DFT results

In experiments on In0.5Ga0.5N (alloy, wurtzite, P63mc), the band gap is 1.75 eV (film, 295 K, optical absorption). HSE06@PBE gives InGaN2 (P-4m2) (+5.4% shear strain between [110] and [001]) a calculated E_g (direct) of 1.264 eV. PET-OMAD-S (machine-learned potential) gives GaAlPAs (Pmm2) a volume per atom of 22 Å³ per atom.